First-principles data

1. HfSiC2 [P63mc], +3% uniaxial strain along [11-20]: HSE06@PBE calculated E_g 2.0 eV
2. CdSiO3 (cadmium metasilicate) [R32, rhombohedral]: HSE06@PBE calculated E_g 3.2 eV [expt.: CdSiO3 (P21/c): band gap = 5.1 eV (powder, 10 K, synchrotron UV-VUV luminescence excitation edge)]
3. SrNi2Ge2 (strontium nickel germanide) [I4/mmm, tetragonal], with the lattice vectors of LaNi2Ge2: r²SCAN calculated E_g 0.0 eV [expt.: unstrained SrNi2Ge2 (ThCr2Si2 type, I4/mmm): band gap = 0 eV (a metal, no gap)]
4. PtZrTiS6 (platinum zirconium titanium sulfide), two-dimensional (2D) nanosheet, +3% in-plane biaxial strain: PBE+SOC calculated E_g 1.0 eV
5. gray selenium: HSE06@PBE calculated E_g 1.7 eV [expt.: band gap = 1.8 eV (0 K)]
6. cubic calcium zirconium oxide [Pm-3m, cubic]: GGA-PBEsol calculated E_g 3.3 eV
7. cubic strontium titanium oxide [Pm-3m, cubic], +2.4% (110) biaxial strain: GW (G0W0 from PBE) calculated E_g 3.1 eV [expt.: unstrained SrTiO3 (Pm-3m): band gap = 3.24 eV (powder, diffuse reflectance)]
8. La3LuO6 [P3m1]: HSE06@PBE calculated E_g 5.9 eV
9. KSn2Cl5 (potassium tin chloride) [I4/mcm, tetragonal]: GGA-PBE calculated E_g 3.0 eV
10. GaN (gallium(III) nitride) [P-6m2, hexagonal]: HSE calculated E_g 2.4 eV [expt.: GaN (phase not stated): band gap = 3.4 eV (direct, approximate)]
11. Hf3ZrSe8 (hafnium zirconium selenide) [P2/m, monoclinic], (100) biaxial strain, ε_∥ = +1.5%, ε_⊥ = 0: HSE06@PBE calculated E_g 1.0 eV
12. Ge4S2SeTe [Pm, monoclinic], -2% (001) biaxial strain: HSE06@PBE calculated E_g 0.5 eV
13. SrSnBr2I2 [R3m, rhombohedral]: r2SCAN+rVV10 calculated E_g 2.3 eV
14. intermetallic ReAg [Cmmm, orthorhombic]: TPSS calculated E_g 0.0 eV
15. BaSrHfZrO6 [Pmmm, orthorhombic], +1% [001] uniaxial strain: B3LYP calculated E_g 5.3 eV
16. rhombohedral RbGeI3 [R3m]: LDA calculated E_g 0.3 eV
17. Hf3ZrO8 (hafnium zirconium oxide) [Amm2, orthorhombic], -2.4% [010] uniaxial strain: HSE06@PBE calculated E_g 6.4 eV
18. BaCO3 (barium carbonate) [C2/m, monoclinic]: GGA-PBE calculated E_g 4.2 eV
19. Sr2ZrNbO6 (strontium zirconium niobium oxide) [P4/mmm, tetragonal]: r2SCAN+rVV10 calculated E_g 0.0 eV
20. intermetallic NbAg [Pm-3m, cubic]: r²SCAN calculated E_g 0.0 eV
21. HfSSe [P3m1, trigonal], uniaxially strained by +1.5% along [1-100], zero transverse strain: PBE+D3(BJ) calculated E_g 0.6 eV
22. Al3AsSb2 [P3m1], +3% biaxial strain in the (11-20) plane: PBE0 calculated E_g 1.3 eV
23. TaWMo2P4 [P3m1]: GGA-PBE calculated E_g 0.0 eV
24. InAlN2 [Cm]: PBE+D3 calculated E_g 1.1 eV [expt.: Al0.5In0.5N (alloy, wurtzite, P63mc): optical gap = 2.56 eV (film, sputtered on sapphire, degenerate n-type 10^20-10^21 cm-3, Burstein-Moss shifted)]